Computed values

When SrGeTeO6 in P312 is calculated with r2SCAN, the volume is 14 Å³ per atom. In the lab, it shows a volume of 13.34 Å³/atom (diffraction).
When Na₂TlPS₄ in I-42m is calculated with HSE06, the volume is 25 Å³ per atom.
We ran r2SCAN on Co2FeAl in I4/mmm and found that its volume is 11 Å³ per atom.
When Hf₂ScPt₂Ag₃ in Amm2 is calculated with r2SCAN-L, the volume is 19 Å³ per atom.
We ran PBEsol on YZnRhGe₂ in I-4m2 and found that its volume is 17 Å³ per atom.
When Hg₄Zn₂Se₃Te₃ in Cm is calculated with Stillinger-Weber (force field), the volume is 29 Å³ per atom.
We ran PET-MAD-S 1.6 (machine-learned potential) on HfZrPd4In2 in P-6m2 and found that its volume is 18 Å³ per atom.
When CaMg2AsP in Cmmm is calculated with GAM, the volume is 22 Å³ per atom.
When Ta₂Nb₆Co in Immm is calculated with HSE06, the volume is 17 Å³ per atom.
We ran SevenNet-l3i5 (machine-learned potential) on U4N4ICl3 in I4mm and found that its volume is 22 Å³ per atom.
We ran r2SCAN+rVV10 on ZrFeH in Pmma (remark: doubtful: the cells may be in different spin or electronic states, so their differences needn't come from the stated change) and found that its volume is 12 Å³ per atom.
We ran r2SCAN+D3(BJ) on CaIn₂Bi₂ in P6₃/mmc and found that its volume is 34 Å³ per atom.
We ran PBEsol on ordered Zr₀.₇₅Ti₀.₂₅AuIn₂ in I4/mmm and found that its volume is 20 Å³ per atom.
We ran r2SCAN on HfTaGe in Pnma and found that its volume is 18 Å³ per atom.
When AgZnCdGaTe4 in Pm is calculated with HSE12, the volume is 32 Å³ per atom.
When Ti4AuAsN2 in P-6m2 is calculated with PBEsol, the volume is 13 Å³ per atom.
When Ba₂AuAs in Fm-3m is calculated with PET-OMat-S (machine-learned potential), the volume is 33 Å³ per atom.
When Ag₂Al₃ in R-3m is calculated with EAM (force field) (remark: doubtful: it relaxed to a cell whose proportions differ from the given one's by over 8%), the volume is 17 Å³ per atom.
When Hf₃TaO in R-3m is calculated with r2SCAN, the volume is 17 Å³ per atom.
When Lu2Au2In in P4/mbm is calculated with PBEsol, the volume is 22 Å³ per atom.
When ordered Cd₀.₄Zn₀.₆Se₀.₃S₀.₁Te₀.₆ in Cm is calculated with PET-MAD-S 1.6+D3(BJ) (machine-learned potential), the volume is 28 Å³ per atom.
We ran r2SCAN+rVV10 on Ni2ZrGe2 in P4/nmm and found that its volume is 14 Å³ per atom.
When Sr₃Al₃SiGeNbO₁₄ in P3 is calculated with MS-B86bl (remark: doubtful: the cell isn't fully relaxed), the volume is 13 Å³ per atom.
When Zr₄O₄Te₃S in I4mm is calculated with r2SCAN+D3(BJ), the volume is 19 Å³ per atom.
When ordered Cd₀.₈Zn₀.₂Te in Cm is calculated with PBEsol, the volume is 33 Å³ per atom.
We ran HSE12s on Sr₂IrCdIn in Cm and found that its volume is 29 Å³ per atom.
We ran PET-OMat-S (machine-learned potential) on In₂GaSb₃ in Imm2 and found that its volume is 34 Å³ per atom.
We ran PBEsol on GaAl₂B₂P₃N₂ in Imm2 and found that its volume is 13 Å³ per atom.
We ran PET-OMAD-S (machine-learned potential) on Pt₄Ag₅ in I4/mmm and found that its volume is 16 Å³ per atom.
We ran PET-OMAD-S (machine-learned potential) on Ga7N3Sb3As in P1 and found that its volume is 19 Å³ per atom.
We ran PBEsol on AgPSe in Pnma and found that its volume is 22 Å³ per atom.
When Ti₂As in I4/mmm is calculated with PET-OMat-S (machine-learned potential), the volume is 16 Å³ per atom.